First-principles data

triclinic BiMg3O5 in P1, triclinic by r²SCAN+rVV10 → density 5.41 g/cm^3, energy relative to competing phases 153 meV atom⁻¹, atomisation energy per atom 4.73 eV atom⁻¹
YSn2S3Cl in Cm by r²SCAN+rVV10 → G 21 GPa, E-modulus 52 GPa
Ga2Ge7 in Cmc21 by r2SCAN → total magnetic moment per atom 0.0 Bohr magnetons per atom
hexagonal U2ReIr3 in P6_3/mmc, hexagonal by r2SCAN → cell volume per atom 18 Å^3/atom
cubic YPt in Pm-3m, cubic by r2SCAN → G 41 GPa, E-modulus 111 GPa
Y3RuSb6 in P1 by r²SCAN+rVV10 → E_f -0.8 eV atom⁻¹
trigonal Cu2Ni3S4 in P321, trigonal by r²SCAN+rVV10 → largest atomic magnetic moment 1.21 μ_B
triclinic nickel metavanadate by r²SCAN+U → cell volume per atom 11 Å^3/atom; vs measured: volume 10.88 Å³/atom (diffraction)
(116) tetragonal AuAs2P surface in I-42d, tetragonal by r²SCAN+rVV10 → γ_surf 0.5 J m⁻²
hexagonal Zn2Fe3N3 in P6_3/mmc, hexagonal by r2SCAN → cell volume per atom 12 Å^3/atom
NaCl-type cesium fluoride by HSE06 → computed smallest direct gap 7.53 eV
Zn3GeO5 in P-1 by r2SCAN → total magnetic moment per atom 0.0 Bohr magnetons per atom
orthorhombic LiLa4AlTiO10 in Cmc2_1, orthorhombic by r2SCAN → E_f -3.5 eV atom⁻¹
MgCd2ZnTe4 in I-42m by HSE06 → E_f -0.7 eV atom⁻¹
triclinic Ta2SbO7 in P1, triclinic by r²SCAN+rVV10 → E_f -2.7 eV atom⁻¹
tetragonal Li2VN2 in P4_2/nmc, tetragonal by r2SCAN → bulk modulus B_0 114 GPa
trigonal Ca3RhBi3 in P-3m1, trigonal by r2SCAN → largest atomic magnetic moment 0.51 μ_B, absolute DOS spin polarization at E_F 39 %
monoclinic Ba2SnO3 in P2_1/c, monoclinic by r²SCAN+rVV10 → density 6.01 g/cm^3, energy relative to competing phases 5 meV atom⁻¹, atomisation energy per atom 5.27 eV atom⁻¹
tetragonal Li4Hg2O3 in P4/mmm, tetragonal by r2SCAN → cell volume per atom 14 Å^3/atom
monoclinic Ga2CrO5 in C2/c, monoclinic by r²SCAN+U → total magnetic moment per atom 0.0 Bohr magnetons per atom
hexagonal Cu3FeRh4O9 in P-6m2, hexagonal, start: r²SCAN+U by G0W0 from r²SCAN+U with spin-orbit coupling → bandgap from single-shot GW on top of r²SCAN+U with SOC 1.37 eV, energy separation between spin-up and spin-down CBMs from one-shot GW on r2SCAN+U with spin-orbit interaction 0.00 eV
triclinic Ba4CoFeN4 in P-1, triclinic by r2SCAN → total magnetic moment per atom 0.0 Bohr magnetons per atom
triclinic lithium iron fluorosulfate in P-1, triclinic by r²SCAN+U → cell volume per atom 11 Å^3/atom
Ca4HfSi4O14·5H2O in P1 by HSE06 → computed smallest direct gap 6.22 eV
K2TiO2Te in Cmcm by r²SCAN+rVV10 → E_f -2.2 eV atom⁻¹
LuFeBC in Pmc21 by r2SCAN → energy relative to competing phases 173 meV atom⁻¹, density of states at the Fermi level 0.18 per eV per atom
VWCr2 in F-43m by r2SCAN → density 10.50 g/cm^3, energy relative to competing phases 141 meV atom⁻¹, atomisation energy per atom 4.80 eV atom⁻¹, density of states at the Fermi level 0.78 per eV per atom
Fe11Ti4O20 in C2/c by r²SCAN+U → computed smallest direct gap 1.19 eV
La2ZnO2 in I4/mmm, (103) surface by r2SCAN → work function φ 2.4 eV
orthorhombic Cu2ZnSiTe4 in Pmn2_1, orthorhombic by r²SCAN+rVV10 → total magnetic moment per atom 0.0 Bohr magnetons per atom
BiV5O10 in P1 by r²SCAN+U (remark: not an altermagnet) → current spin polarization along the optimal direction 0.00 %, max. AM spin splitting 0.00 eV, average altermagnetic spin splitting 0.000 eV
orthorhombic Ba2ZnSb2 in Ibam, orthorhombic by HSE06 with spin-orbit coupling → minimum direct gap minus fundamental gap from HSE06 with spin-orbit coupling 0.22 eV, HSE06 band gap reduction due to spin-orbit coupling 0.23 eV